{"compound": "1T-TiSe2", "system": "+1.6% biaxial strain in the (0001) plane", "method": "r2SCAN+rVV10", "remark": "without LO-TO splitting", "ω_max(Γ) [cm-1]": 295}
{"compound": "TiNbRu2", "space_group": "P4/mmm", "method": "DFT-PBE", "remark": "without LO-TO splitting", "ω_max(Γ) [cm-1]": 289}
{"compound": "HfZrSiO6", "space_group": "P3m1", "method": "MACE-MPA-0 (machine-learned potential)", "remark": "without LO-TO splitting", "ω_max(Γ) [cm-1]": 794}
{"compound": "In2NP", "space_group": "P3m1", "method": "MACE-MPA-0 (machine-learned potential)", "remark": "without LO-TO splitting", "ω_max(Γ) [cm-1]": 473}
{"compound": "TiSi", "space_group": "Cmmm", "system": "+4.5% biaxial strain in the (001) plane", "method": "DFT-PBE", "remark": "without LO-TO splitting", "ω_max(Γ) [cm-1]": 338}
{"compound": "CdHgSSe", "space_group": "R3m", "method": "PET-MAD-S 1.6 (machine-learned potential)", "remark": "without LO-TO splitting", "ω_max(Γ) [cm-1]": 242}
{"compound": "PbGe7", "space_group": "Pmm2", "method": "PET-MAD-S 1.6 (machine-learned potential)", "remark": "without LO-TO splitting", "ω_max(Γ) [cm-1]": 278}
{"compound": "Bi-I", "system": "-1.5% biaxial strain in the (0001) plane", "method": "PET-OMat-S (machine-learned potential)", "remark": "without LO-TO splitting", "ω_max(Γ) [cm-1]": 97, "experiment": "unstrained Bi (rhombohedral, R-3m): highest zone-centre phonon = 100 cm⁻¹ (inelastic neutron scattering)"}
{"compound": "CoNiPI", "space_group": "P3m1", "method": "PET-OMat-S (machine-learned potential)", "remark": "without LO-TO splitting", "ω_max(Γ) [cm-1]": 398}
{"compound": "2H-SiC", "system": "-1% biaxial strain in the (11-20) plane", "method": "GFN1-xTB (tight binding)", "remark": "without LO-TO splitting", "ω_max(Γ) [cm-1]": 736, "experiment": "unstrained SiC (3C (zinc blende), F-43m): highest zone-centre phonon = 797.5 cm⁻¹ (292 K, FTIR reflectance)"}
{"compound": "B5Sb3As2", "space_group": "Imm2", "method": "PET-OMat-S (machine-learned potential)", "remark": "without LO-TO splitting", "ω_max(Γ) [cm-1]": 647}
{"compound": "PbSn4S2Te3", "space_group": "I4mm", "method": "PET-MAD-S 1.6 (machine-learned potential)", "remark": "without LO-TO splitting", "ω_max(Γ) [cm-1]": 234}
{"compound": "CO2", "space_group": "P6222", "method": "DFT-PBE", "remark": "without LO-TO splitting", "ω_max(Γ) [cm-1]": 1204, "experiment": "CO2 (alpha-CO2 (cubic), Pa-3): highest zone-centre phonon = 2344 cm⁻¹ (film, 65 K, infrared transmission spectroscopy)"}
{"compound": "InGaSb2", "space_group": "P3m1", "system": "+3% shear strain between [11-20] and [1-100]", "method": "DFT (LDA)", "remark": "without LO-TO splitting", "ω_max(Γ) [cm-1]": 215}
{"compound": "SrCa2F6", "space_group": "I4/mmm", "system": "+1% biaxial strain in the (001) plane", "method": "DFT-PBE", "remark": "without LO-TO splitting", "ω_max(Γ) [cm-1]": 384}
{"compound": "Cd2Zn2S3Se", "space_group": "P3m1", "method": "Stillinger-Weber (force field)", "remark": "without LO-TO splitting", "ω_max(Γ) [cm-1]": 445}
{"compound": "BaCdBiF", "space_group": "P4/nmm", "system": "-1% uniaxial strain along [001]", "method": "PET-MAD-S 1.6 (machine-learned potential)", "remark": "without LO-TO splitting", "ω_max(Γ) [cm-1]": 213}
{"compound": "Pt3Cu", "space_group": "Pmmm", "system": "at 5 GPa", "method": "MEAM (force field)", "remark": "without LO-TO splitting", "ω_max(Γ) [cm-1]": 197}
{"compound": "Al5GaN6", "space_group": "P31m", "system": "-4.5% uniaxial strain along [0001], other dimensions held", "method": "DFT-PBEsol", "remark": "without LO-TO splitting", "ω_max(Γ) [cm-1]": 769}
{"compound": "MgHgS2", "space_group": "P4/mmm", "method": "PET-OMat-S (machine-learned potential)", "remark": "without LO-TO splitting", "ω_max(Γ) [cm-1]": 262}
{"compound": "Ir2Ni6GeSi3", "space_group": "Pm", "method": "SevenNet-l3i5 (machine-learned potential)", "remark": "without LO-TO splitting", "ω_max(Γ) [cm-1]": 420}
{"compound": "SnSi7", "space_group": "P-43m", "system": "+1.5% uniaxial strain along [110]", "method": "PET-OMat-S (machine-learned potential)", "remark": "without LO-TO splitting", "ω_max(Γ) [cm-1]": 473}
{"compound": "GeSi2O6", "space_group": "C2", "system": "+1% uniaxial strain along [100]", "method": "DFT-PBE", "remark": "without LO-TO splitting", "ω_max(Γ) [cm-1]": 1084}
{"compound": "CaGa2As2", "space_group": "R-3m", "system": "+2% uniaxial strain along [11-20]", "method": "PET-OMAD-S (machine-learned potential)", "remark": "without LO-TO splitting", "ω_max(Γ) [cm-1]": 270}
{"compound": "ZrAlB4", "space_group": "Pmmm", "method": "DFT (LDA)", "remark": "without LO-TO splitting", "ω_max(Γ) [cm-1]": 959}
{"compound": "WVS4", "system": "nanosheet, +1.6% biaxial strain in its plane", "method": "SevenNet-0 (machine-learned potential)", "remark": "without LO-TO splitting", "ω_max(Γ) [cm-1]": 386}
{"compound": "TiSi2", "space_group": "Immm", "method": "DFT-PBEsol", "remark": "without LO-TO splitting", "ω_max(Γ) [cm-1]": 315}
{"compound": "CdCl2-type NiCl2", "space_group": "R-3m", "method": "r2SCAN+rVV10", "remark": "without LO-TO splitting", "ω_max(Γ) [cm-1]": 277}
{"compound": "ReCrO4", "space_group": "Immm", "method": "MACE-MPA-0 (machine-learned potential)", "remark": "without LO-TO splitting", "ω_max(Γ) [cm-1]": 817}
{"compound": "Zr5SiN8", "space_group": "I-4", "method": "DFT (LDA)", "remark": "without LO-TO splitting", "ω_max(Γ) [cm-1]": 781}
{"compound": "CoPtPd2Si4", "space_group": "Pm", "method": "MACE-MPA-0 (machine-learned potential)", "remark": "without LO-TO splitting", "ω_max(Γ) [cm-1]": 377}
{"compound": "Ba2Ca3As2O2", "space_group": "I4/mmm", "method": "PET-OMat-S (machine-learned potential)", "remark": "without LO-TO splitting", "ω_max(Γ) [cm-1]": 350}